First-principles data

1. ReMoS₂Te₂, nanosheet, -2.4% uniaxial strain along a shortest lattice vector: DFT (PBEsol) lattice parameter along the a axis 3.163 Å, b-axis length 5.764 Å, mean NN distance 2.482 Å, geometric thickness (center to center of the outermost atoms) 3.656 Å, d_min(Mo–first shell) 2.384 Å, first-shell Mo bond distance (max.) 2.482 Å
2. Ge₂Bi₂Te₅ (Cm, monoclinic): DFT (PBE) average volume per atom 33.8 Å3/atom
3. cubic zinc sulfide, +0.8% biaxial strain in the (001) plane: DFT (PBEsol) lowest zone-center optical phonon frequency (negative if imaginary) 276.0 cm-1, ⟨ε∞⟩ 6.069, long-wavelength index of refraction (isotropic average) 2.464, optical birefringence (extraordinary minus ordinary) -0.014 [expt.: unstrained ZnS (wurtzite, P63mc): size of the birefringence 0.004 (single crystal, at 1400 nm); unstrained ZnS (zincblende, F-43m): electronic permittivity 5, refractive index 2.4 (300 K)]
4. alpha2-GaTi₃, +1.5% uniaxial strain along [11-20], other dimensions held: rev-vdW-DF2 energy relative to the unstrained structure 1.774 meV per atom, tension-positive uniaxial stress 2.508 GPa
5. CdS (P63mc): MACE-MPA-0 (machine-learned potential) average volume per atom 26.3 Å3/atom [expt.: CdS (F-43m): volume 24.81 Å³/atom (diffraction)]
6. Ga₆AsSb₅ (Cm, monoclinic): PBE+D3 computed energy gap 0.00 eV
7. Al₂PSb (R3m, rhombohedral), at 0.5 GPa: MACE-MPA-0 (machine-learned potential) (remark: without LO-TO splitting) highest Γ-point phonon frequency 412 cm-1
8. AlGaPAs (Pmm2, orthorhombic), -0.5% biaxial strain in the (001) plane: DFT (PBEsol) static dielectric constant 12.5
9. PbCaSn2O6 (I-42m): MACE-MPA-0 (machine-learned potential) ΔHf -1.94 eV atom⁻¹
10. Cs2PbSe3 (C2/m): MS2 (remark: doubtful) electron effective mass m* 1.81 mₑ
11. NbScLi₄N₄ (P2/m, monoclinic), -3% uniaxial strain along [100], other dimensions held: DFT (PBEsol) harmonic mean of the directional hole effective masses 0.465 mₑ, energy relative to the unstrained structure 6.168 meV per atom, tension-positive uniaxial stress -6.910 GPa
12. LaYGeI2, sheet, +1.5% biaxial strain in its plane: HSE06@PBE computed direct band gap 1.107 eV